First-principles data

compound, symmetry, system, method, remark, work function [eV], observed
CrB, -, "(001) film, about 9 Å thick, with Nb for the outermost Cr", DFT-r2SCAN, -, 3.70, -
AsNbPTa, Imm2, "(010) face, d_slab = 10.2 Å", DFT-PBE, -, 4.59, -
dimanganese antimonide (Mn₂Sb), P4/nmm, "(100) face, d_slab = 9.7 Å", DFT (LDA), not the ground state, 4.25, -
CaAgP, P-62m, "(10-10) surface, 18.3 Å film", DFT-PBE, -, 2.55, -
NbS₄Ta, Cm, "two-dimensional crystal, 1 monolayer", PBE+D3(BJ), -, 5.97, -
CsCl-type cobalt monoaluminide, -, "(110) face, d_slab = 12.1 Å", DFT-PBEsol, -, 4.95, -
NiPdSi₂, Pmn2₁, "(010) face, d_slab = 5.4 Å", DFT-r2SCAN, -, 4.98, -
TaNbC2, P-6m2, "(11-20) surface, 7.4 Å film", BLYP, -, 3.58, -
NTaZr, -, "film, in (100) orientation,, thickness t ≈ 8 Å", DFT-PBE, -, 3.80, -
Bi₂CaMn, P4/nmm, "(100) face, d_slab = 6.8 Å", DFT-PBE, not the ground state, 3.31, -
AgAu₂Sn, Cmcm, "(001) face, d_slab = 7.4 Å", DFT-r2SCAN, -, 4.62, -
AlCMoTi, P3̄m1, "(112̄0) face, d_slab = 6.0 Å", DFT-r2SCAN, -, 3.61, -
rock-salt hafnium(IV) carbide, -, "(001) face, d_slab = 14.0 Å", PBE+SOC, -, 4.01, HfC (Fm-3m): work function 4.63 eV
NaSnS2, R-3m, "(11-20) surface, 5.8 Å film", DFT-PBE, -, 4.52, -
Cl₆Rb₂Sb, Fm3̄m, "(111) face, d_slab = 11.7 Å", optB88-vdW, -, 5.49, -
Ag2NiSn, Pmn21, "(100) surface, 6.8 Å film", DFT-PBEsol, -, 4.66, -
BaFe₂P₂, I4/mmm, "(100) face, d_slab = 7.6 Å", revPBE, doubtful, 3.74, -
WMo6, C2/m, "(110) surface, 8.7 Å film", DFT-r2SCAN, -, 4.34, -
GeIrPtSi, P2₁/m, "(010) face, d_slab = 5.4 Å", revPBE, -, 4.44, -
Cu3Au-type InLa₃, -, "(111) face, d_slab = 8.8 Å", DFT-r2SCAN, -, 3.09, -
AlGaO₃, -, "substitutional mercury impurity at the gallium site (Hg_Ga) in a sheet, 1 in every 7 substituted", PBEsol+D3(BJ), doubtful, 8.26, -
carbon (C), -, two-dimensional crystal, DFT-r2SCAN, -, 4.30, -
AgAl, R3̄m, "(101̄1) face, d_slab = 5.1 Å", DFT-PBE, -, 4.28, -
Sn, Fm-3m, "(110) surface, 8.4 Å film", DFT (LDA), -, 4.30, "Sn (β, tetragonal, I41/amd): work function 4.38 eV (photoelectric)"